Crystal & Symmetry & System & Method & Result & measured \\
\hline
fluorite-type SiO2 & - & - & HSE06+BSE & refractive index n at 589 nm with electron-hole interaction 2.020 & SiO2 (amorphous): refractive index = 1.46 (infrared) \\
cubic MgCr5Se8 & F-43m & - & DFT (r2SCAN) & formation energy -0.90 eV per atom & - \\
PdAu & R-3m & - & DFT (r2SCAN) & cell length a 2.855 Å; lattice parameter c 13.80 Å; mass per unit volume 15.51 g cm⁻³; mean NN distance 2.830 Å & - \\
Zn2TiO4 & I4/mmm & - & hybrid DFT (HSE06) & formation energy -1.88 eV per atom & Zn2TiO4 (spinel, Fd-3m): formation enthalpy = -1652.1 kJ/mol (298.15 K) \\
orthorhombic LaSeCl & Pnma & - & hybrid DFT (HSE06) & computed energy gap 2.13 eV & - \\
Ta4IrZn3 & Pmmm & on the lattice of Hf4IrZn3 & OFR2 & mean density of states in a window of roughly ±0.2 eV centred on EF 0.998 states/eV per atom & - \\
orthorhombic PbCd2STe2 & Imm2 & +0.5% biaxial strain in the (001) plane & DFT (r2SCAN) & computed energy gap 1.33 eV & - \\
rhombohedral LaOF & R-3m & - & rVV10 & mass per unit volume 5.922 g cm⁻³; mean NN distance 2.491 Å; cell length a 4.076 Å; lattice parameter c 20.34 Å; ⟨dNN⟩ (La site, 8-fold coordination) 2.519 Å & a = 4.052, c = 20.211 Å (powder X-ray diffraction); LaOF (phase not stated): density = 6.02 g/cm³ \\